According to MACE-MPA-0 (machine-learned potential), MgCu2SiSe4 (I-42m, No. 121) has a formation energy of -0.5 eV per atom.
At the r2SCAN meta-GGA level, Ti6NbAlC4 (P-6m2, No. 187) shows a volume of 13 Å³ per atom.
According to HSE06 hybrid DFT, Ga4BAs5 (R3m, No. 160) has a computed smallest direct gap of 0.636 eV and a hole mass (harmonic mean over directions) of 0.144 m_e.
At the DFT-LDA level, Ga3AlN3Sb (P3m1, No. 156) shows a formation energy of -0.5 eV per atom.
At the AM05 level, InSc (P4/mmm, No. 123) (remark: doubtful: it includes the strain energy of another functional's geometry) shows a formation energy of -0.5 eV per atom.
At the MACE-MPA-0 (machine-learned potential) level, La2PdIrIn4 (Amm2, No. 38) shows a transverse speed of sound in a polycrystal of 1.666 km/s and an elastic Debye temperature of 193.1 K.
According to r²SCAN+D3(BJ)-ATM, Ga3AlP2As2 (P3m1) (+2.4% uniaxial strain along [1-100], other dimensions held) has a computed smallest direct gap of 1.203 eV.
According to PET-OMat-S (machine-learned potential), In5As2Sb3 (Imm2, No. 44) (-4.5% biaxial strain in the (001) plane, other dimensions held) has a lowest optical phonon at the zone centre (negative if imaginary) of 16.40 cm⁻¹.
At the DFT (PBEsol) level, Mg6Rh2Pd (P-3m1, No. 164) shows a density of states within about 0.2 eV of the Fermi level of 0.288 states/eV per atom, a shear modulus (Hill average) of 39.90 GPa, a Young's modulus (Hill average) of 102.9 GPa, an elastic constant C11 of 153.1 GPa, an elastic constant C12 of 64.10 GPa and an elastic constant C13 of 35.71 GPa.
When BeSe (F-43m) is measured, the highest zone-centre phonon is 501 cm⁻¹ (film, Raman scattering). At the DFT (PBEsol) level, zinc-blende BeSe (F-43m) (remark: without LO-TO splitting) shows a highest zone-center phonon of 509 cm⁻¹.
According to r2SCAN meta-GGA, In5P4Sb (I-4) has a lowest optical phonon at the zone centre (negative if imaginary) of 64.07 cm⁻¹.
At the rSCAN level, NaTaN2 (R-3m) shows a volume of 12 Å³ per atom.